Simulation summary

We ran r²SCANh on α-WO3 [P4/nmm] (remark: without LO-TO splitting) and found that its highest-frequency Γ mode without LO–TO splitting is 1075 cm^-1.
When tetragonal KAlTe2 [I4/mcm] is calculated with B3LYP (remark: without LO-TO splitting), the highest-frequency Γ mode without LO–TO splitting is 340 cm^-1.
When orthorhombic Fe3PaO8 [Cmmm] is calculated with r²SCAN+U (remark: without LO-TO splitting), the highest-frequency Γ mode without LO–TO splitting is 713 cm^-1.
We ran r2SCAN on monoclinic SrBON [P21/c] (remark: without LO-TO splitting) and found that its highest-frequency Γ mode without LO–TO splitting is 1271 cm^-1.
We ran r²SCAN+U on Li2Al2CrSbO8 [Cm] (remark: without LO-TO splitting) and found that its highest-frequency Γ mode without LO–TO splitting is 838 cm^-1.
When orthorhombic TlTiTaO5 [Pnma] is calculated with r²SCANh (remark: without LO-TO splitting), the highest-frequency Γ mode without LO–TO splitting is 912 cm^-1.
We ran PBEsol on glaserite-type K3ScV2O8 (remark: without LO-TO splitting) and found that its highest-frequency Γ mode without LO–TO splitting is 956 cm^-1.
We ran r2SCAN on orthorhombic Ba4Ti3O10 [Fmm2] (remark: without LO-TO splitting) and found that its highest-frequency Γ mode without LO–TO splitting is 653 cm^-1.
When monoclinic Tl5NdS4 [C2/m] is calculated with HSEsol (remark: without LO-TO splitting), the highest-frequency Γ mode without LO–TO splitting is 268 cm^-1.
We ran r²SCANh on monoclinic BiO2 [C2/c] (remark: without LO-TO splitting) and found that its highest-frequency Γ mode without LO–TO splitting is 683 cm^-1.
We ran HSE06 on orthorhombic BaYInO4 [Pca21] (remark: without LO-TO splitting) and found that its highest-frequency Γ mode without LO–TO splitting is 641 cm^-1.
When thortveitite-type In2Si2O7 is calculated with r²SCANh (remark: without LO-TO splitting), the highest-frequency Γ mode without LO–TO splitting is 1166 cm^-1. Experiment gives In2Si2O7 (C2/m) a highest zone-centre phonon of 1175 cm⁻¹ (infrared spectroscopy).